Calculations on Fe2CoSi (space group P4/mmm) with revTPSS yield a magnetization M of 1.29 μB/atom. In the lab, Fe2CoSi (inverse Heusler Xa (Hg2CuTi type), F-43m) shows a saturation moment per atom of 1.248 μB.
Calculations on 1T-hafnium disulphide (under biaxial strain of +1% in the (0001) plane, other dimensions fixed) with PBE+D3(BJ) yield a softest optical mode frequency at q = 0 (negative if unstable) of 154.0 1/cm.
Calculations on YScAlInN₄ (space group Cm, #8) (-1.2% axial strain in the [001] direction) with r2SCAN meta-GGA yield an average volume per atom of 12.0 A^3/atom.
With r2SCAN meta-GGA, we obtain for tetragonal SnTiO₃ (remark: doubtful) an effective mass of electrons of 1.08 mₑ.
Calculations on MnFe₃ (space group P4/mmm, #123) with LAK yield a D(E) averaged from about 0.2 eV below to about 0.2 eV above EF of 0.659 states/eV per atom, an average Fermi velocity of 4.002 10⁵ m/s, a spin polarisation near the Fermi level of -64.06 % and a largest on-site spin moment of 3.236 Bohr magnetons.
With GGA-PBE, we obtain for cubic CaTiO3 (space group Pm-3m) an average volume per atom of 11.8 A^3/atom. Experimentally, CaTiO3 (Pnma) has a volume of 11.17 Å³/atom (diffraction).
Calculations on orthorhombic perovskite barium titanium oxide with PET-MAD-S 1.6 (machine-learned potential) yield an average volume per atom of 13.0 A^3/atom. In experiments on it, the volume is 12.85 Å³/atom (diffraction).
With GGA-PBE, we obtain for YScInN3 (space group Cmcm) an average volume per atom of 13.2 A^3/atom.
With r2SCAN meta-GGA, we obtain for AlSb (space group F-43m) (+2% biaxial strain in the (001) plane) an average volume per atom of 30.2 A^3/atom. In experiments on unstrained AlSb (F-43m), the volume is 28.86 Å³/atom (diffraction).
With GGA-PBE, we obtain for ordered Sn₀.₂₅Si₀.₇₅O₂ (space group Cmmm, #65) ((001) plane strained biaxially by +2%) an orientationally averaged effective hole mass (harmonic average) of 1.485 mₑ, a strain-induced change in total energy of 7.844 meV per atom and an average in-plane stress (tensile positive) of 6.832 GPa.
Calculations on PbGe₂ (space group P3̄m1, #164) with GGA-PBEsol yield an average volume per atom of 28.5 A^3/atom.
Calculations on Mg₂SnCdSe₄ (space group P4/mmm, #123) with GGA-PBE yield a calculated Eg of 0.00 eV.
Calculations on LaPt5 (space group P6/mmm) (-1.6% uniaxial strain along [1-100]) with optB88-vdW (remark: doubtful) yield a D(E) averaged from about 0.2 eV below to about 0.2 eV above EF of 0.745 states/eV per atom.
With HSE06 hybrid DFT, we obtain for ordered AsSbS₁.₅Te₁.₅ (space group C2/m, #12) a calculated Eg of 0.51 eV.
Calculations on WHfS3Te (space group P3m1) (at 2 GPa) with r²SCAN+D3(BJ) yield a lattice parameter a of 3.456 Å, a c-axis length of 12.09 Å, a density of 7.788 g/cm3, an average nearest-neighbor distance ⟨dNN⟩ of 2.517 Å, a shortest Te–neighbor distance in the first coordination shell of 2.849 Å and a d_max from Te to its first coordination shell of 2.849 Å.
Calculations on copper(II) stannate (CuSnO₃) (space group C2/m, #12) with LDA+U yield a magnetization M of 0.20 μB/atom.
With PBE+D3(BJ), we obtain for HfZrCl8 (space group P2) (-0.75% biaxial strain in the (001) plane) (remark: doubtful) an effective mass of electrons of 5.62 mₑ.
Calculations on La4BiSb3 (space group Pm-3m) (-2.25% uniaxial strain along [001]) with GGA-PBE yield an average volume per atom of 34.9 A^3/atom.
With GW (G0W0 from PBEsol), we obtain for Al2AsSb (space group R3m) (at 2 GPa) a calculated Eg of 1.32 eV.
With PET-OMAD-S (machine-learned potential), we obtain for NaAgSc₂Te₄ (space group P4/mmm, #123) a single-crystal elastic constant C44 of 15.14 GPa, a Poisson's ratio νH in the Hill approximation of 0.301, a polycrystalline longitudinal sound velocity of 3.874 km/s, a transverse sound velocity vt of the polycrystalline aggregate of 2.066 km/s and a Debye temperature from elastic constants of 233.1 K.
Calculations on AgNiCu₂ (space group P4mm, #99) with GGA-PBE yield a heat of formation of 0.13 eV/atom.
Calculations on ZrWN2 (space group P-6m2) with GGA-PBE yield a density of 9.740 g/cm3, an average nearest-neighbor distance ⟨dNN⟩ of 2.121 Å, a lattice parameter a of 3.673 Å, a c-axis length of 4.422 Å and an average distance from the W site to its 5 nearest neighbors of 2.157 Å.
With PET-OMat-S (machine-learned potential), we obtain for Al4P2AsSb (space group Pmm2) (-1% biaxial strain in the (010) plane) (remark: without LO-TO splitting) a highest optical phonon frequency at Γ of 398 1/cm.
With GGA-PBE, we obtain for InSn (space group Cmme, #67) ((100) plane strained biaxially by -4.5%) a d_max from In to its first coordination shell of 3.572 Å and a (100) out-of-plane strain of 8.993 %.
With GGA-PBE, we obtain for Cs₂AgLaCl₆ (space group Fm3̄m, #225) a density of 3.521 g/cm3, an average nearest-neighbor distance ⟨dNN⟩ of 3.002 Å, a lattice parameter a of 11.10 Å and an average distance from the Ag site to its 6 nearest neighbors of 2.770 Å.
With HSE06 hybrid DFT, we obtain for CdBrI (space group P-4m2) a calculated Eg of 2.92 eV.
Calculations on AlB5N6 (space group R3) (at 4 GPa) with HSE06@PBE yield a calculated Eg of 6.58 eV.
With GGA-PBE, we obtain for IrPtNi2Si4 (space group Pm) a D(E) averaged from about 0.2 eV below to about 0.2 eV above EF of 0.280 states/eV per atom.
With GGA-PBE, we obtain for TaSiC₂ (space group R3m, #160) a D(E) averaged from about 0.2 eV below to about 0.2 eV above EF of 0.387 states/eV per atom and an average Fermi velocity of 3.688 10⁵ m/s.
Calculations on TbFe₄Sb₁₂ (space group Im3̄, #204) with GGA-PBE yield an average volume per atom of 22.7 A^3/atom.
Calculations on Sr₂RuNbO₆ (space group C2/m, #12) (-2% axial strain in the [010] direction) with GGA-PBE yield a D(E) averaged from about 0.2 eV below to about 0.2 eV above EF of 0.314 states/eV per atom, a spin polarisation near the Fermi level of -82.40 % and a largest on-site spin moment of 0.794 Bohr magnetons.
Calculations on WNbO4 (space group P-6m2) (-1% biaxial strain in the (0001) plane) with PBE+D3(BJ) yield an average volume per atom of 11.7 A^3/atom.